First-principles data

Q: What does SevenNet-0 (machine-learned potential) give for Ca2 Fe1 O6 Sb1 in P4/mmm, no. 123?
A: The lowest ω_opt(Γ) (< 0 if imaginary) is -65.42 cm-1.

Q: What does DFT-PBEsol give for rhombohedral lanthanum aluminum oxide in R3̄c, no. 167?
A: The lowest ω_opt(Γ) (< 0 if imaginary) is 25.56 cm-1, the ⟨ε_∞⟩ is 4.756, the long-wavelength index of refraction (isotropic average) is 2.181 and the birefringence n_∥ − n_⊥ relative to the optic axis is -0.019.
Experimentally, LaAlO3 (R-3c) has an electronic permittivity of 4.51 (perovskite, single crystal, FTIR reflectivity with factorized TO-LO fit) and a refractive index of 2 (at 1240 nm, spectroscopic ellipsometry).

Task: estimate the MACE-MPA-0 (machine-learned potential) result for MgZnSSe in P3m1.
Answer: lowest ω_opt(Γ) (< 0 if imaginary) 62.32 cm-1

Q: What does DFT-PBEsol give for Mg4TiSiO8 in F-43m?
A: The lowest ω_opt(Γ) (< 0 if imaginary) is 183.9 cm-1, the ⟨ε_∞⟩ is 3.493, the long-wavelength index of refraction (isotropic average) is 1.869 and the birefringence n_∥ − n_⊥ relative to the optic axis is 0.000.

Q: What does PET-MAD-S 1.6 (machine-learned potential) give for Al1 In4 N6 Sc1 in Cm, no. 8?
A: The lowest ω_opt(Γ) (< 0 if imaginary) is 90.21 cm-1.

Task: estimate the PBE+D3(BJ) result for 1T-TaSe2 in P-3m1.
Answer: lowest ω_opt(Γ) (< 0 if imaginary) 156.9 cm-1

Task: estimate the DFT-PBE result for 2H-SiGe.
Answer: lowest ω_opt(Γ) (< 0 if imaginary) 72.08 cm-1

Q: What does GFN1-xTB (tight binding) give for Ge2 Si1 in I4̄m2, no. 119 ((001)-plane biaxial strain: +1%)?
A: The lowest ω_opt(Γ) (< 0 if imaginary) is 70.72 cm-1.

Q: What does MACE-MPA-0 (machine-learned potential) give for Ag2 Co1 Sn1 in Fm3̄m, no. 225?
A: The lowest ω_opt(Γ) (< 0 if imaginary) is 96.28 cm-1.

Q: What does GFN1-xTB (tight binding) give for C1 N1 Ti2 in P4/mmm, no. 123 ([100] axis strained uniaxially by -1.6%)?
A: The lowest ω_opt(Γ) (< 0 if imaginary) is 229.2 cm-1.

Q: What does PET-OMat-S (machine-learned potential) give for Bi2FeAlO6 in Fm-3m?
A: The lowest ω_opt(Γ) (< 0 if imaginary) is -257.8 cm-1.

Task: estimate the DFT (LDA) result for boron nitride in P6̄m2, no. 187.
Answer: lowest ω_opt(Γ) (< 0 if imaginary) 52.78 cm-1

Task: estimate the DFT (LDA) result for thallium bismuth sulfide in R3̄m, no. 166 (-3.6% strain along [112̄0], no Poisson relaxation).
Answer: lowest ω_opt(Γ) (< 0 if imaginary) 52.57 cm-1

Q: What does PET-MAD-S 1.6 (machine-learned potential) give for Al1 Ga1 P1 Sb1 in Cm, no. 8?
A: The lowest ω_opt(Γ) (< 0 if imaginary) is 53.51 cm-1.

Task: estimate the DFT-PBEsol result for cotunnite-type strontium hydride in Pnma, no. 62.
Answer: lowest ω_opt(Γ) (< 0 if imaginary) 80.54 cm-1, ⟨ε_∞⟩ 4.329 and long-wavelength index of refraction (isotropic average) 2.080

Q: What does PW91 give for platinum dialuminide in I4/mmm, no. 139 ((001)-plane biaxial strain: -2%)?
A: The lowest ω_opt(Γ) (< 0 if imaginary) is 166.4 cm-1.